formula  space group  case  theory  remark  result  experiment
orthorhombic PdAg₂O₂  Immm  -  r2SCAN  -  cell parameter a 3.014 angstrom; cell parameter along the b axis 4.556 angstrom; c 9.935 angstrom; density 8.621 g/cm3; average nearest-neighbor distance 2.140 angstrom; shortest interatomic distance d_min 2.047 angstrom  a = 3.008, b = 4.555, c = 9.898 Å (diffraction, on the paper's own axes)
rhombohedral InBP₂  R3m  zinc replacing indium (Zn_In), 1 in 7  LDA  doubtful: it includes the strain energy of another functional's geometry  ΔE_sub -1.08 eV  -